Calculated properties

Calculations on Hf5S3Se5Te2 (P3m1) with rVV10 yield an elastic tensor component C33 of 42.97 GPa, an elastic tensor component C44 of 10.60 GPa and a ν_VRH of 0.239.
With PBEsol, we obtain for CaAuAgGe2 (I-4m2) an elastic tensor component C33 of 141.4 GPa, an elastic tensor component C44 of 30.99 GPa, a ν_VRH of 0.343, an isotropic aggregate VP of 3.839 km/s, a shear sound speed (polycrystalline) of 1.878 km/s and a Debye temperature ΘD from the average sound velocity of 231.7 K.
Calculations on ZrTi2Si2 (P4/mbm) with HSE06 yield an elastic tensor component C33 of 203.1 GPa, an elastic tensor component C44 of 110.6 GPa, a ν_VRH of 0.218, an isotropic aggregate VP of 7.564 km/s, a shear sound speed (polycrystalline) of 4.544 km/s and a Debye temperature ΘD from the average sound velocity of 592.2 K.
With PBEsol, we obtain for Mg3Sn3S4Se2 (P3m1) an elastic tensor component C33 of 111.3 GPa, an elastic tensor component C44 of 43.36 GPa, a ν_VRH of 0.293, an isotropic aggregate VP of 4.720 km/s, a shear sound speed (polycrystalline) of 2.556 km/s and a Debye temperature ΘD from the average sound velocity of 305.8 K.
With PBEsol, we obtain for NaCaAsO4 (I-4) an elastic tensor component C33 of 39.09 GPa, an elastic tensor component C44 of 10.37 GPa, a ν_VRH of 0.366, an isotropic aggregate VP of 4.415 km/s, a shear sound speed (polycrystalline) of 2.029 km/s and a Debye temperature ΘD from the average sound velocity of 261.1 K.
With HSE12, we obtain for YZrB4 (P6/mmm) an elastic tensor component C33 of 426.3 GPa, an elastic tensor component C44 of 224.5 GPa, a ν_VRH of 0.113, an isotropic aggregate VP of 9.470 km/s, a shear sound speed (polycrystalline) of 6.257 km/s and a Debye temperature ΘD from the average sound velocity of 917.0 K.
Calculations on PdAl2Se4 (P-42m) with PBEsol yield an elastic tensor component C33 of 61.63 GPa, an elastic tensor component C44 of 5.06 GPa and a ν_VRH of 0.409.
With PBEsol, we obtain for CGe13 (I-4m2) an elastic tensor component C33 of 121.0 GPa, an elastic tensor component C44 of 59.20 GPa, a ν_VRH of 0.238, an empirically predicted hardness HV of 7.130 GPa, an isotropic aggregate VP of 5.053 km/s and a shear sound speed (polycrystalline) of 2.962 km/s.
Calculations on Ti2Ru4AgAl3 (P4mm) with PBEsol yield an elastic tensor component C33 of 231.3 GPa, an elastic tensor component C44 of 89.91 GPa, a ν_VRH of 0.291, an isotropic aggregate VP of 6.118 km/s, a shear sound speed (polycrystalline) of 3.320 km/s and a Debye temperature ΘD from the average sound velocity of 456.0 K.
With PBEsol, we obtain for CuInTe2 (R3m) an elastic tensor component C33 of 88.93 GPa, an elastic tensor component C44 of 14.44 GPa, a ν_VRH of 0.340, an isotropic aggregate VP of 3.449 km/s, a shear sound speed (polycrystalline) of 1.698 km/s and a Debye temperature ΘD from the average sound velocity of 183.8 K. Experiment gives CuInTe2 (I-42d) a longitudinal speed of sound of 3.516 km/s (polycrystal, 295 K, ultrasonic pulse-echo) and a transverse speed of sound of 1.85 km/s (at room temperature, by ultrasonic pulse-echo, on a polycrystal). Experiment gives CuInTe2 (chalcopyrite, I-42d) a Debye temperature of 195 K. Experiment gives CuInTe2 (I-42d) a Poisson's ratio of 0.313.
With HSE06, we obtain for MoPtZn (P4mm) an elastic tensor component C33 of 219.7 GPa, an elastic tensor component C44 of 103.9 GPa, a ν_VRH of 0.264, an isotropic aggregate VP of 4.860 km/s, a shear sound speed (polycrystalline) of 2.752 km/s and a Debye temperature ΘD from the average sound velocity of 370.9 K.
Calculations on Ta4GeSi7 (P4mm) with PBEsol yield an elastic tensor component C33 of 416.2 GPa, an elastic tensor component C44 of 195.0 GPa, a ν_VRH of 0.185, an isotropic aggregate VP of 6.436 km/s, a shear sound speed (polycrystalline) of 4.001 km/s and a Debye temperature ΘD from the average sound velocity of 537.6 K.
Calculations on HfCoCuSi2 (I-4m2) with PBEsol yield an elastic tensor component C33 of 283.9 GPa, an elastic tensor component C44 of 90.60 GPa, a ν_VRH of 0.314, an isotropic aggregate VP of 5.688 km/s, a shear sound speed (polycrystalline) of 2.963 km/s and a Debye temperature ΘD from the average sound velocity of 415.5 K.
Calculations on Cu4Si (I4/m) with LDA yield an elastic tensor component C33 of 237.4 GPa, an elastic tensor component C44 of 99.58 GPa, a ν_VRH of 0.346, an isotropic aggregate VP of 5.730 km/s, a shear sound speed (polycrystalline) of 2.780 km/s and a Debye temperature ΘD from the average sound velocity of 417.0 K.
Calculations on Sn3Ge3N8 (R-3m) with PBEsol yield an elastic tensor component C33 of 428.9 GPa, an elastic tensor component C44 of 103.0 GPa, a ν_VRH of 0.258, an empirically predicted hardness HV of 17.32 GPa, an isotropic aggregate VP of 7.076 km/s and a shear sound speed (polycrystalline) of 4.040 km/s.
Calculations on Zr2N2O (I4/mmm) with PBEsol yield an elastic tensor component C33 of 273.8 GPa, an elastic tensor component C44 of 17.57 GPa, a ν_VRH of 0.386, an isotropic aggregate VP of 6.974 km/s, a shear sound speed (polycrystalline) of 3.006 km/s and a Debye temperature ΘD from the average sound velocity of 389.0 K.